PET-OMat-S (machine-learned potential) run on trigonal Zn4S2SeTe [No. 156] (remark: without LO-TO splitting) finished: highest Γ-point phonon frequency = 309 1/cm
PET-OMat-S (machine-learned potential) run on monoclinic Ga3Al3P2As4 [No. 8] (remark: without LO-TO splitting) finished: highest Γ-point phonon frequency = 411 1/cm
SevenNet-l3i5 (machine-learned potential) run on monoclinic ZnCdMgO3 [No. 8] (remark: without LO-TO splitting) finished: highest Γ-point phonon frequency = 541 1/cm
GFN1-xTB (tight binding) run on zinc-blende aluminium phosphide [No. 216], +2.4% uniaxial strain parallel to [110] (remark: without LO-TO splitting) finished: highest Γ-point phonon frequency = 368 1/cm; vs expt.: unstrained AlP (zincblende, F-43m): zone-centre TO phonon = 439.4 cm⁻¹ (single crystal)
PET-OMAD-S (machine-learned potential) run on CuPt-type GaInAs2 (remark: without LO-TO splitting) finished: highest Γ-point phonon frequency = 240 1/cm
DFT (PBEsol) run on O3-NaScO2 [R-3m] (remark: without LO-TO splitting) finished: highest Γ-point phonon frequency = 528 1/cm
PET-MAD-S 1.6 (machine-learned potential) run on tetragonal CuNb [No. 129] (remark: without LO-TO splitting) finished: highest Γ-point phonon frequency = 227 1/cm
r2SCAN meta-GGA run on rhombohedral rubidium hexafluoroarsenate (RbAsF6) [No. 148] (remark: without LO-TO splitting) finished: highest Γ-point phonon frequency = 677 1/cm
r2SCAN meta-GGA run on InAlO3 [P63/mmc], +2% biaxial strain in the (10-10) plane, other dimensions held (remark: without LO-TO splitting) finished: highest Γ-point phonon frequency = 728 1/cm
PET-OMAD-S (machine-learned potential) run on GaVS4 [Cmmm] (remark: without LO-TO splitting) finished: highest Γ-point phonon frequency = 393 1/cm
DFT (PBE) run on tetragonal indium vanadate (InVO4) [No. 141] (remark: without LO-TO splitting) finished: highest Γ-point phonon frequency = 879 1/cm; vs expt.: InVO4 (Cmcm): highest zone-centre phonon = 918 cm⁻¹ (Raman)
PET-OMat-S (machine-learned potential) run on TaW2Re [F-43m] (remark: without LO-TO splitting) finished: highest Γ-point phonon frequency = 182 1/cm
r2SCAN meta-GGA run on hexagonal Ag2La [No. 191], cell parameters taken from LaZn2 (remark: without LO-TO splitting) finished: highest Γ-point phonon frequency = 192 1/cm
DFT (PBE) run on trigonal SnSi2C3 [No. 156], -3% (0001) biaxial strain (remark: without LO-TO splitting) finished: highest Γ-point phonon frequency = 885 1/cm
SevenNet-l3i5 (machine-learned potential) run on tetragonal WTaC2 [No. 123], +2.4% (001) biaxial strain (remark: without LO-TO splitting) finished: highest Γ-point phonon frequency = 461 1/cm
DFT (PBEsol) run on hcp ruthenium metal [No. 194] (remark: without LO-TO splitting) finished: highest Γ-point phonon frequency = 267 1/cm
DFT-LDA run on tetragonal SrTiO3 [I4/mcm] (remark: without LO-TO splitting) finished: highest Γ-point phonon frequency = 857 1/cm; vs expt.: SrTiO3 (cubic perovskite, Pm-3m): highest zone-centre phonon = 544 cm⁻¹ (single crystal, 300 K, infrared ellipsometry)
MACE-MPA-0 (machine-learned potential) run on cubic sodium selenoantimonate, +2% biaxial strain parallel to (001), zero out-of-plane strain (remark: without LO-TO splitting) finished: highest Γ-point phonon frequency = 228 1/cm
DFT (PBEsol) run on tetragonal Al4N2AsSb [No. 111] (remark: without LO-TO splitting) finished: highest Γ-point phonon frequency = 677 1/cm
DFT (PBE) run on tetragonal ZnMgO2 [No. 115], +2% (001) biaxial strain (remark: without LO-TO splitting) finished: highest Γ-point phonon frequency = 515 1/cm
PET-MAD-S 1.6 (machine-learned potential) run on Zr3Si5Ge8 [Pmm2] (remark: without LO-TO splitting) finished: highest Γ-point phonon frequency = 383 1/cm
SevenNet-l3i5 (machine-learned potential) run on 3R-copper indium oxide, +1.6% (11-20) biaxial strain (remark: without LO-TO splitting) finished: highest Γ-point phonon frequency = 589 1/cm; vs expt.: unstrained CuInO2 (3-layer polytype, R-3m): highest zone-centre phonon = 678 cm⁻¹ (powder, Raman)
SevenNet-l3i5 (machine-learned potential) run on wurtzite gallium(III) nitride (remark: without LO-TO splitting) finished: highest Γ-point phonon frequency = 653 1/cm; vs expt.: highest zone-centre phonon = 692 cm⁻¹ (300 K, inelastic x-ray scattering)
DFT (PBEsol) run on ferroelectric orthorhombic zirconium oxide, +1% biaxial strain parallel to (001), zero out-of-plane strain (remark: without LO-TO splitting) finished: highest Γ-point phonon frequency = 695 1/cm; vs expt.: unstrained ZrO2 (monoclinic, P21/c): highest zone-centre phonon = 753 cm⁻¹ (powder, Raman spectroscopy)
PET-MAD-S 1.6 (machine-learned potential) run on monoclinic VTa3O10 [No. 8] (remark: without LO-TO splitting) finished: highest Γ-point phonon frequency = 1060 1/cm
DFT (PBEsol) run on TaW [Cmmm] (remark: without LO-TO splitting) finished: highest Γ-point phonon frequency = 199 1/cm
r2SCAN meta-GGA run on monoclinic NbLaBa2O6 [No. 12], -2.4% (001) biaxial strain (remark: without LO-TO splitting) finished: highest Γ-point phonon frequency = 777 1/cm
PET-MAD-S 1.6 (machine-learned potential) run on monoclinic Ba2SiGeF12 [No. 12] (remark: without LO-TO splitting) finished: highest Γ-point phonon frequency = 767 1/cm
PET-MAD-S 1.6+D3(BJ) (machine-learned potential) run on CdPSe3, nanosheet, +1% in-plane biaxial strain (remark: doubtful; without LO-TO splitting) finished: highest Γ-point phonon frequency = 457 1/cm
PET-OMAD-S (machine-learned potential) run on W2TiVSe8 [Cmm2] (remark: without LO-TO splitting) finished: highest Γ-point phonon frequency = 338 1/cm
PET-OMat-S (machine-learned potential) run on trigonal InAgAu3 [No. 156] (remark: without LO-TO splitting) finished: highest Γ-point phonon frequency = 141 1/cm
PET-OMAD-S (machine-learned potential) run on trigonal Ag9InSbBi [No. 156] (remark: without LO-TO splitting) finished: highest Γ-point phonon frequency = 145 1/cm